{"compound": "indium telluride InTe", "system": "nanosheet", "method": "PW91", "calculated smallest direct gap [eV]": 1.358}
{"compound": "tantalum niobium carbide Ta5NbC6", "space_group": "Pmmm, orthorhombic", "method": "RPBE", "remark": "doubtful: it includes the strain energy of another functional's geometry", "formation energy [eV per atom]": -0.60}
{"compound": "zirconium manganese nickel germanide Zr6Mn8Ni8Ge7", "space_group": "Fm-3m, cubic", "method": "GGA-PBE", "net magnetic moment [μB per atom]": 0.17}
{"compound": "1T-PtS2", "space_group": "P-3m1", "system": "on the lattice of PtSe2", "method": "PBE+D3(BJ)", "remark": "without LO-TO splitting", "highest zone-center phonon frequency [cm⁻¹]": 303, "measured": "PtS2 (P-3m1): highest zone-centre phonon 343 cm⁻¹ (film, Raman)"}
{"compound": "Mg6S2Se3Te", "space_group": "P3m1", "method": "PET-OMAD-S+D3(BJ) (machine-learned potential)", "bulk modulus [GPa]": 50}
{"compound": "TaVS2", "space_group": "R-3m", "method": "SevenNet-l3i5 (machine-learned potential)", "remark": "doubtful: it relaxed to a cell whose proportions differ from the given one's by over 8%", "shear modulus (Hill average) [GPa]": 46.32, "Young's modulus (Hill average) [GPa]": 126.8, "elastic constant C11 [GPa]": 244.8, "elastic constant C12 [GPa]": 125.8, "elastic constant C13 [GPa]": 129.2, "elastic constant C33 [GPa]": 199.0}
{"compound": "layered LiCoO2", "system": "+2% biaxial strain in the (0001) plane", "method": "HSE", "calculated smallest direct gap [eV]": 4.261}
{"compound": "Zr2CN", "space_group": "C2/m, monoclinic", "method": "GGA-PBE", "density of states within about 0.4 eV of the Fermi level [states/eV per atom]": 0.264, "energy relative to the C2/m order [meV/atom]": 0.578}
{"compound": "Ta2WN3", "space_group": "R32", "method": "rev-vdW-DF2", "density of states within about 0.2 eV of the Fermi level [states/eV per atom]": 0.366}
{"compound": "ordered Sc0.75Al0.25N", "space_group": "R-3m, rhombohedral", "system": "+0.75% biaxial strain in the (10-10) plane", "method": "GGA-PBE", "calculated band gap [eV]": 0.29}
{"compound": "vanadium niobium oxide VNbO4", "space_group": "I-4m2, tetragonal", "method": "GGA-PBEsol", "density [g/cm³]": 4.816, "mean distance to the nearest neighbour [Å]": 1.969, "lattice constant a [Å]": 3.857, "lattice constant c [Å]": 9.635, "shortest distance from V to another atom [Å]": 1.970}
{"compound": "Mn2NiAgAl4 intermetallic", "space_group": "Pmmm, orthorhombic", "method": "PET-OMat-S (machine-learned potential)", "shear modulus (Hill average) [GPa]": 55.00, "Young's modulus (Hill average) [GPa]": 144.2, "Poisson's ratio (Hill average)": 0.311, "longitudinal speed of sound in a polycrystal [km/s]": 5.866, "transverse speed of sound in a polycrystal [km/s]": 3.071, "elastic Debye temperature [K]": 427.6}
{"compound": "barium iridium oxide BaIrO3", "space_group": "Pm-3m, cubic", "method": "GGA-PBEsol", "remark": "doubtful", "largest spin moment on one atom [μB]": 0.000}
{"compound": "lutetium nickel silicide LuNi2Si2", "space_group": "I4/mmm, tetragonal", "system": "-1% biaxial strain in the (001) plane", "method": "r²SCAN", "strain normal to the (001) plane [%]": 0.909}
{"compound": "γ-InSe", "space_group": "R3m, rhombohedral", "method": "DFT-LDA", "volume [Å³ per atom]": 28.2}
{"compound": "Li2TaNbO6", "space_group": "R-3", "system": "+1% uniaxial strain along [11-20]", "method": "GGA-PBEsol", "mean transverse strain [%]": -0.214}